Task: estimate the DFT-PBEsol result for rhombohedral Ni7Ca3SiGe in No. 166 (ordered R-3m structure with 0% unlike-atom pairs).
Answer: DOS within ~0.4 eV of EF 0.588 states/eV per atom and energy relative to the R3m ordering -3.087 meV atom⁻¹

Task: estimate the rev-vdW-DF2 result for BaVI4 in P2/m (spins up-up-down).
Answer: net spin moment 0.17 μB per atom

Task: estimate the revTPSS result for tetragonal Al2RhNiAg2 in No. 99 (external pressure of 5 GPa).
Answer: DOS within ~0.4 eV of EF 0.591 states/eV per atom

Task: estimate the r²SCAN+rVV10 result for trigonal SnPd3SSe4 in No. 156.
Answer: ΔHf -0.31 eV per atom

Q: What does DFT-PBEsol give for InAlAs2 in P3m1 (-3% biaxial strain in the (11-20) plane) (remark: without LO-TO splitting)?
A: The highest-frequency Γ mode without LO–TO splitting is 361 cm⁻¹.

Q: What does DFT-r2SCAN give for MgZr3O in Cmcm?
A: The ΔHf is -1.14 eV per atom.

Q: What does DFT-PBEsol give for Ga2CuAgO4 in P-6m2 (remark: doubtful)?
A: The directional harmonic mean hole mass ⟨1/mh*⟩⁻¹ is 4.792 m_e.

Task: estimate the DFT-PBEsol result for rhombohedral BiBa4O6 in No. 167 (biaxial ε∥ = -1.2%, (10-10) plane).
Answer: theoretical energy band gap 0.00 eV

Task: estimate the HSE12 result for Cu2ZnGeS2Se2 in C2.
Answer: theoretical energy band gap 1.69 eV
Experimentally, Cu2ZnGeS2Se2 (alloy, I-4) has a band gap of 1.69 eV (film, external quantum efficiency edge).

Task: estimate the DFT (LDA) result for orthorhombic CoTaSe5 in No. 63 (in the TaCoTe5 lattice).
Answer: theoretical energy band gap 0.00 eV

Q: What does DFT-PBEsol give for orthorhombic Sn4Pd in No. 68 (uniaxial [100] strain of +3%, laterally clamped)?
A: The strain energy is 7.767 meV atom⁻¹ and the σ_uniaxial (tensile > 0) is 3.264 GPa.

Task: estimate the PET-MAD-S 1.6 (machine-learned potential) result for tetragonal Hg4SnSeTe4 in No. 139.
Answer: ΔHf -0.14 eV per atom

Task: estimate the vdW-DF2 result for HfSnSi2O8 in I-4m2.
Answer: mean atomic volume 11.6 Å³/atom

Task: estimate the BEEF-vdW result for C6Al2Cl10N2S4 in P-1 (at 1 GPa).
Answer: directional harmonic mean hole mass ⟨1/mh*⟩⁻¹ 3.005 m_e

Q: What does OFR2 give for beta-tin silicon?
A: The mean atomic volume is 15.3 Å³/atom.
Experimentally, Si (Fd-3m) has a volume of 20.02 Å³/atom (298 K, diffraction).

Q: What does TPSSh give for tetragonal AlRh2Nb2Sb in No. 122 (in the Nb2Rh2InSb lattice)?
A: The theoretical energy band gap is 0.74 eV.